Calculated properties

compound, symmetry, case, method, result, experimental value
ordered CoGe0.5Si0.5, No. 4, +4.5% [100] uniaxial strain, CHGNet 0.3.0 (machine-learned potential), V/N 12 Å3/atom, -
AlCu, R-3m, -, EAM (force field), V/N 13 Å3/atom, AlCu (C2/m): volume 14.03 Å³/atom (diffraction)
TiSi3O8, No. 12, "(010) biaxial strain, ε = +2.25%", DFT (PBE), distance from Ti to its farthest first-shell neighbor 2.037 Å; strain along the (010) plane normal -1.214 %, -
WGeSi2O8, No. 156, -, DFT (PBEsol), ΔEf -2.2 eV per atom, -
Ti2RuAl3, No. 119, "(001) biaxial strain, ε = +1.2%", DFT (PBEsol), strain along the (001) plane normal -1.312 %, -
MnN, No. 119, "(001) biaxial strain, ε = -0.75%", DFT (PBE), lattice parameter a 3.012 Å; lattice constant c 4.368 Å; volumetric mass density 5.780 g/cc; average distance from each atom to its closest neighbor 1.860 Å; shortest Mn–neighbor distance in the first coordination shell 1.860 Å; distance from Mn to its farthest first-shell neighbor 1.860 Å, -
NiO, No. 131, "uniaxial strain ∥ [100]: +2%, transverse dimensions constant", LDA (VWN), calculated E_gap 0.0 eV, "unstrained NiO (rocksalt, Fm-3m): band gap 3.8 eV (reflectance)"
Co, Fm-3m, -, DFT (PBE), V/N 11 Å3/atom, volume 11.17 Å³/atom (diffraction)